{"formula": "15R-ZnS", "xc": "DFT-PBE", "calculated smallest direct gap [eV]": 2.040, "lab value": "ZnS (zincblende, F-43m): band gap 3.66 eV (300 K, direct)"}
{"formula": "GeSc2SeTe3", "sg": "Imm2", "case": "(010) surface, 8.7 Å film", "xc": "DFT-PBEsol", "calculated smallest direct gap [eV]": 0.672}
{"formula": "Zn3S2Se", "sg": "Imm2", "case": "(010) slab, 11.6 Å thick layer", "xc": "HSE06@PBE", "calculated smallest direct gap [eV]": 3.096}
{"formula": "vacancy-ordered double perovskite Cs2SnCl6", "sg": "Fm-3m", "case": "(111) slab, 17.9 Å thick layer", "xc": "DFT-r2SCAN", "calculated smallest direct gap [eV]": 3.308, "lab value": "bulk Cs2SnCl6 (Fm-3m): optical gap 4.89 eV (powder, diffuse reflectance)"}
{"formula": "CdZnSb4", "sg": "F222", "case": "(110) slab, 6.9 Å thick layer", "xc": "DFT-PBE", "remark": "doubtful: the gap is so narrow that the bands may be crossed or inverted", "calculated smallest direct gap [eV]": 0.194}
{"formula": "geikielite (MgTiO3)", "sg": "R-3", "case": "(11-20) slab, 10.2 Å thick layer", "xc": "PBE0", "calculated smallest direct gap [eV]": 5.268, "lab value": "bulk MgTiO3 (R-3): band gap 3.7 eV (298 K)"}
{"formula": "MgSnSTe", "sg": "R3m", "xc": "DFT-r2SCAN", "calculated smallest direct gap [eV]": 1.192}
{"formula": "In2GaSb3", "sg": "I-4m2", "case": "(100) slab, 9.2 Å thick layer", "xc": "DFT-PBE", "calculated smallest direct gap [eV]": 0.504}